tetragonal BiCs$_3$O$_4$ (P$\bar{4}$2$_1$c, tetragonal) by GGA-PBE => net moment 0.00 μB/atom
cubic BiLaO$_6$Ra$_2$ (Fm$\bar{3}$m, cubic) by r2SCAN, harmonic => lowest optical phonon at Γ (negative if imaginary) by r2SCAN -89 cm⁻¹, highest phonon at Γ without the LO shift by r2SCAN 671 cm⁻¹, lowest phonon among the waves that double the cell (negative if imaginary) by r2SCAN -59 cm⁻¹, most imaginary phonon (negative, or 0 if there is none) by r2SCAN -89 cm⁻¹, top of the phonon spectrum by r2SCAN 671 cm⁻¹
cubic BiO$_6$Ra$_2$Y (Fm$\bar{3}$m, cubic) by r²SCAN => volume 16.4 Å³/atom
SrRh2Zn2 (I4/mmm) by r²SCAN => energy of formation -0.36 eV/atom
cubic potassium tetrafluoroborate (KBF$_4$) (F$\bar{4}$3m, cubic) by GGA-PBE => energy of formation -2.97 eV/atom; vs observed: KBF4 (orthorhombic, Pnma): formation enthalpy = -1886 kJ/mol
KBeP (P63/mmc) by r2SCAN+rVV10 => bulk modulus 50 GPa
Fe2TeO6 (P21) by r2SCAN+rVV10 => energy of formation -1.45 eV/atom
tetragonal B$_4$FeV$_4$Zn (P4/m, tetragonal) by r²SCAN => density 6.38 g/cm³, energy above competing phases 163 meV/atom, cohesive energy 5.53 eV/atom, states at Fermi level 0.51 per eV per atom
monoclinic AuCoF$_8$ (C2/m, monoclinic) by r2SCAN+U => net moment 0.00 μB/atom
hexagonal Ge$_3$Ti$_5$ (P6$_3$/mcm, hexagonal) by GGA-PBE => energy of formation -0.70 eV/atom; vs observed: formation enthalpy = -558.4 kJ/mol, or -0.7234 eV/atom (powder, 298 K, Knudsen effusion mass spectrometry)
rhombohedral CaF$_2$Hf$_3$S$_6$ (R$\bar{3}$m, rhombohedral) by r2SCAN+rVV10 => energy of formation -2.38 eV/atom
tetragonal NiPTa$_4$ (I422, tetragonal) by r²SCAN => calculated band gap 0.00 eV
TlScZrS6 (C2/m) by Slack's formula on r2SCAN+rVV10's elastic constants => lattice thermal conductivity at 300 K by Slack's formula 2.3 W/(m K)
tetragonal Al$_2$NiPt$_2$ (P4/m, tetragonal) by r²SCAN => density 12.28 g/cm³, energy above competing phases 122 meV/atom, cohesive energy 5.42 eV/atom, states at Fermi level 0.48 per eV per atom
tetragonal IrPtRh (I4mm, tetragonal) by r2SCAN with spin-orbit coupling => mean spin splitting at the Fermi level in r2SCAN 39 meV
Ba3Fe2O5(OH)4 (P1) by r2SCAN+rVV10 => net moment 0.00 μB/atom
CsTlSnSe3 (Cmc21) by HSE => calculated band gap 0.80 eV
monoclinic aluminum phosphate (AlPO$_4$) (P2$_1$, monoclinic) by r²SCAN => net moment 0.00 μB/atom
tetragonal Co$_2$KSe$_2$ (I4/mmm, tetragonal) by r2SCAN+rVV10 (remark: the magnetic order is undecided) => net moment 0.00 μB/atom
CeThN2 (P4/nmm) by r²SCAN => net moment 0.20 μB/atom
Na4AgF3 (P63/mmc) by r²SCAN => volume 14.5 Å³/atom
CsCuZrTe3 (Cmcm) by HSE06 with spin-orbit coupling => band gap with spin-orbit coupling in HSE06 0.00 eV
monoclinic H$_6$Li$_2$O$_6$Pt (C2, monoclinic) by r2SCAN+rVV10 => density 4.96 g/cm³, energy above competing phases 75 meV/atom, cohesive energy 3.89 eV/atom
ReSCl (C2/m) by GGA-PBE => calculated least direct gap 1.96 eV
orthorhombic BiLiSr (Pnma, orthorhombic) by r2SCAN+rVV10 => density 5.88 g/cm³, energy above competing phases -91 meV/atom, cohesive energy 3.05 eV/atom
monoclinic F$_3$Nb$_2$O$_2$ (C2/c, monoclinic) by GGA-PBE => largest atomic moment 0.21 μB, magnetisation 0.00 T, size of the spin polarisation at Fermi level 0.0 %, lead of parallel spins over the best other order -2 meV per magnetic atom
cubic Cs$_3$S$_3$Sb (P2$_1$3, cubic) by r2SCAN+rVV10 => density 3.84 g/cm³, energy above competing phases -84 meV/atom, cohesive energy 3.24 eV/atom
K8Ni2Mo3O16 (P1) by r2SCAN+U => density 2.86 g/cm³
ScAlO3 perovskite (Pnma) by HSE => calculated least direct gap 6.77 eV, density 4.31 g/cm³, energy above competing phases 26 meV/atom; vs observed: density = 4.28 g/cm³ (perovskite)
orthorhombic BMoRe$_2$ (Cmcm, orthorhombic) by r²SCAN => shear modulus 185.8 GPa, Young's modulus 476 GPa
hexagonal U$_2$V (P6/mmm, hexagonal) by GGA-PBE => volume 17.4 Å³/atom
cubic Ba$_2$GeMoO$_6$ (Fm$\bar{3}$m, cubic) by r2SCAN+U => largest atomic moment 1.11 μB, magnetisation 0.00 T, lead of parallel spins over the best other order -19 meV per magnetic atom